Simulation summary

Formula	Symmetry	Case	Method	Remark	Highest optical phonon frequency at Γ [1/cm]	lab value
PtB	P-3m1	-	PBEsol	without LO-TO splitting	676	-
monoclinic SrCaTi₂SnO₈	Cm, monoclinic	-	rigid-ion Morse (force field)	without LO-TO splitting	791	-
Rb2CdF2Cl2	I4/mmm	-	r2SCAN	without LO-TO splitting	316	-
tetragonal Ga₆AlN₇	I4̄m2, tetragonal	-	PBEsol	without LO-TO splitting	767	-
BaSiP2O8	C2/m	-	PBEsol	without LO-TO splitting	1187	-
rhombohedral Sr₂PtAl	R3m, rhombohedral	-	PET-OMat-S (machine-learned potential)	without LO-TO splitting	290	-
CaPd3B	P4mm	+1.5% shear strain between [001] and [110]	PET-OMat-S (machine-learned potential)	without LO-TO splitting	471	-
tetragonal PTe	I4/mmm, tetragonal	-	PET-OMat-S (machine-learned potential)	without LO-TO splitting	391	-
MgHf3N	Pm-3m	-	r2SCAN	without LO-TO splitting	528	-
tetragonal TaMo₄	I4/m, tetragonal	(001) in-plane biaxial strain of +3.6%, no out-of-plane cell relaxation	r2SCAN	without LO-TO splitting	229	-
tetragonal HfAg₅	P4/mmm, tetragonal	(001) in-plane biaxial strain of +2%, no out-of-plane cell relaxation	PBEsol	without LO-TO splitting	159	-
hexagonal cesium cadmium chloride (CsCdCl₃)	P6₃/mmc, hexagonal	lattice fixed to that of FrCdCl₃	r2SCAN	without LO-TO splitting	247	-
triclinic MgCdSn₂P₂As₂	P1, triclinic	uniaxially strained by -1.5% along [100]	PET-OMat-S (machine-learned potential)	without LO-TO splitting	342	-
Li3Sb	Fm-3m	+2.4% shear strain between [110] and [001]	PBEsol	without LO-TO splitting	359	-
In3AlNAs3	Cm	-	PBEsol	without LO-TO splitting	599	-
rhombohedral Mg₅S₃SeTe	R3m, rhombohedral	-	r2SCAN	without LO-TO splitting	397	-
LaNbO4	I41/a	+1.6% biaxial strain in the (001) plane, other dimensions held	PBEsol	without LO-TO splitting	781	LaNbO4 (C2/c): highest zone-centre phonon = 803 cm⁻¹ (at room temperature, by Raman spectroscopy, on a polycrystal)
hexagonal ScZn₂	P6̄2m, hexagonal	-	HSE06	without LO-TO splitting	239	-
rhombohedral Hg₃ZnSe₄	R3m, rhombohedral	+2% (112̄0) biaxial strain	MACE-MPA-0 (machine-learned potential)	without LO-TO splitting	188	-
Se5S3	P1	at 8 GPa	rVV10	without LO-TO splitting	381	-
cubic double perovskite strontium aluminum tantalate	-	+3% (110) biaxial strain	PBEsol	without LO-TO splitting	814	-
tetragonal Ga₅AsSb₄	I4̄m2, tetragonal	-	r2SCAN	without LO-TO splitting	245	-
Sc2GaN3	P3m1	-	r2SCAN	without LO-TO splitting	685	-
graphite (carbon)	P6₃/mmc, hexagonal	-	vdW-DF3-opt1	without LO-TO splitting	1582	highest zone-centre phonon = 1588 cm⁻¹ (hexagonal graphite, infrared spectroscopy)